We ran HSE06 on 4H-carborundum (P6_3mc) and found that its computed largest gap near EF is 3.235 eV and its computed energy separation between the highest filled and lowest empty states is 3.235 eV. As measured, it has a band gap of 3.26 eV (4H, 300 K).
We ran MACE-MPA-0+D3(BJ) (machine-learned potential) on Al3As2PO12 (C2) and found that its modulus of rigidity (Hill average) is 28.58 GPa, its Young's modulus E in the Hill approximation is 66.43 GPa, its highest zone-center phonon frequency of the computed cell is 1145 cm^-1, its energy relative to the composition-weighted average of AlAsO4 and AlPO4 in their P3121 forms is 0.034 meV/atom, its isotropic Poisson ratio (VRH) is 0.162 and its vL (polycrystal) is 4.803 km/s.
When MgZnHf4N6I2 (I4/mmm) is calculated with r2SCAN, the formation enthalpy is -1.27 eV per atom.
When the CuPt-ordered In0.5Ga0.5Sb(11-20) surface (4.5 Å slab) is calculated with PBEsol, the surface energy σ is 0.40 J m⁻².
We ran PBEsol on AlBN2 (R3m) and found that its formation enthalpy is -1.07 eV per atom.
When a fluorine substitutional on oxygen (next to 2 Zr) in Ba2ZrTiO6 (P4mm) (substituted fraction x = 1/24) is calculated with RPBE (remark: doubtful), the net spin magnetisation per cell is 0.258 μ_B and the largest on-site spin moment is 0.048 μ_B.
We ran SevenNet-l3i5+D3(BJ) (machine-learned potential) on In2GaAlSb4 (Cm) and found that its volume is 31.7 Å³ per atom.
We ran r2SCAN on the B27 titanium monosilicide(001) surface (9.9 Å slab) and found that its electronic density of states near the Fermi level (within about 0.2 eV) is 0.773 states/eV per atom.
When the GdRuPdSi2(100) surface (I-4m2) (8.2 Å slab) is calculated with PBE, the magnetic moment per atom is 1.41 μB/atom.
When Ti4N4Cl3Br (Fmm2) is calculated with r2SCAN+D3(BJ), the unit-cell edge length a is 6.550 Å, the cell length b is 7.833 Å, the unit cell dimension c is 15.92 Å, the volumetric mass density is 3.526 g/cm3, the average distance from each atom to its closest neighbor is 2.155 Å and the mean spacing of neighbouring layers is 7.962 Å.
When a sheet of GaTaTe4 (P2/m) (2-layer) is calculated with LDA, the electron work function is 5.08 eV.
We ran MACE-MPA-0 (machine-learned potential) on a chlorine substitutional on sulfur (next to 3 Mo) in TaMoS4 (P-6m2) (substituted fraction x = 1/16) (remark: doubtful: it includes the strain energy of another functional's geometry) and found that its substitutional energy is 0.64 eV.
When a neutral arsenic-on-gallium antisite defect (site 3 of 5) in Ga5PAs2Sb2 (Cm) (30 atoms per supercell) is calculated with PBEsol, the average outward displacement of the defect's nearest neighbors is 0.109 Å and the maximum displacement of a host atom from its unrelaxed position is 0.283 Å.
When a cadmium substitutional on gallium (site 4 of 4) in ordered GaSe0.5S0.5 (P3m1) (substituted fraction x = 1/16) is calculated with PBE+D3(BJ) (remark: doubtful), the net spin magnetisation per cell is 0.222 μ_B and the largest on-site spin moment is 0.019 μ_B.
We ran Stillinger-Weber (force field) on wurtzite CdTe (P63mc) and found that its volume is 34.4 Å³ per atom. When CdTe (F-43m) is measured, the volume is 34.01 Å³/atom (diffraction).
When the AuIn2Sn2(010) surface (Fmm2) (9.7 Å slab) is calculated with PBE, the electron work function is 4.16 eV.
When Sc2Ta2GaAs (F222) is calculated with PBE, the softest optical mode frequency at q = 0 (negative if unstable) is 86.57 cm^-1.
When a tin substitutional on aluminum (next to 3 C and 2 O) in aluminium monoxycarbide (Al2CO) (P-6m2) (substituted fraction x = 1/16) is calculated with PBEsol (remark: doubtful), the net spin magnetisation per cell is 0.259 μ_B and the largest on-site spin moment is 0.009 μ_B.
We ran PET-MAD-S 1.6+D3(BJ) (machine-learned potential) on the (11-20) surface of In2GaSbAs2 (P3m1) (8.8 Å film) and found that its surface energy σ is 0.68 J m⁻².
We ran PET-OMat-S (machine-learned potential) on the (001) surface of FeSi-type RuSi (P213) (7.1 Å film) and found that its surface energy σ is 2.10 J m⁻².
When ordered Zr0.25Ti0.75Si (Pm) is calculated with LDA, the electronic density of states near the Fermi level (within about 0.4 eV) is 0.383 states/eV per atom.
We ran PET-OMat-S (machine-learned potential) on NbWTe4 (Pmn2_1) and found that its volume is 27.2 Å³ per atom.
When ordered Si1.5Ge0.5C (P2_1) is calculated with PBE, the electronic density of states near the Fermi level (within about 0.4 eV) is 0.173 states/eV per atom.
We ran LDA on a sheet of GeCrTe3 (R-3) (1 layer) and found that its E_vac − E_VBM is 5.16 eV.